First-principles data

Task: estimate the r2SCAN result for WCo7 [I4/mmm].
Answer: calculated energy gap 0.00 eV

Q: What does HSE06 give for FeSi-type RuGe (under uniaxial strain of -0.75% in the [001] direction) (remark: doubtful)?
A: The calculated energy gap is 0.57 eV.
When unstrained RuGe (B20 cubic, P213) is measured, the band gap is 0.15 eV (ceramic, electrical resistivity).

Task: estimate the HSE06 result for NbW7 [P4/mmm] (at 4 GPa).
Answer: calculated energy gap 0.00 eV

Task: estimate the PBEsol+DMFT result for ScHf2Fe9 [R-3m] (+4.5% biaxial strain in the (0001) plane, other dimensions held).
Answer: calculated energy gap 0.00 eV

Q: What does HSE06 give for CdSc2Zr [P4/mmm] (+0.75% isotropic strain within the (001) plane)?
A: The calculated energy gap is 0.00 eV.

Q: What does PBEsol give for ordered MgSn0.5Si0.5N2 [I-4] (under uniaxial strain of -1% in the [001] direction)?
A: The calculated energy gap is 2.10 eV.

Task: estimate the HSEsol result for SnAg3Au3In5 [P3m1].
Answer: calculated energy gap 0.00 eV

Q: What does PBEsol give for Sr4AuCd3 [Pmm2] (remark: doubtful: it relaxed to a cell whose proportions differ from the given one's by over 8%)?
A: The calculated energy gap is 0.00 eV.

Q: What does rev-vdW-DF2 give for GeSn2Zn3O6 [P4mm] (at 3 gigapascals)?
A: The calculated energy gap is 1.61 eV.

Q: What does B3PW91 give for MgAu2F8 [I422]?
A: The calculated energy gap is 4.07 eV.

Task: estimate the PBEsol result for AgCuNiSn [Pmmm].
Answer: calculated energy gap 0.00 eV

Q: What does PBEsol+SOC give for IrSi2 [Fm-3m]?
A: The calculated energy gap is 0.00 eV.

Q: What does EV93 give for C6H12N2PdS4 [P-1] (at 4.5 gigapascals)?
A: The calculated energy gap is 2.19 eV.

Q: What does PBEsol give for Ta2Ir5RuAl4 [I4/mmm]?
A: The calculated energy gap is 0.00 eV.

Q: What does evGW0@r2SCAN give for Sc3AsS3 [Cm]?
A: The calculated energy gap is 3.30 eV.

Q: What does optB88-vdW give for C5H7N11O6 [P-1] (at 2 gigapascals)?
A: The calculated energy gap is 1.68 eV.

Q: What does r2SCAN give for LaAsO4 [I4_1/amd] (at the lattice parameters of LaVO4)?
A: The calculated energy gap is 4.73 eV.

Q: What does HSE06 give for Ga3AsSb2 [Cm]?
A: The calculated energy gap is 0.00 eV.

Task: estimate the DD-PBE0 result for LiSbO2 [P4/nmm].
Answer: calculated energy gap 1.40 eV

Task: estimate the r2SCAN result for Ir4Fe [R-3m].
Answer: calculated energy gap 0.00 eV

Q: What does HSE12 give for MnFeCo3PtNi2 [P2/m] (+3.6% isotropic strain within the (001) plane)?
A: The calculated energy gap is 0.00 eV.

Task: estimate the HSE06+D3(BJ) result for C18H10F2N2Se4 [P-1] (remark: doubtful: the k-mesh, or the interpolation on it, may be too coarse).
Answer: calculated energy gap 0.00 eV

Q: What does MS-B86bl give for MnPbTeO6 [P312] (remark: not the ground state)?
A: The calculated energy gap is 1.42 eV.

Task: estimate the rMS-RPBEl result for PbHfS3 [R-3] (shear strain of +0.75% between the [11-20] and [0001] directions).
Answer: calculated energy gap 1.33 eV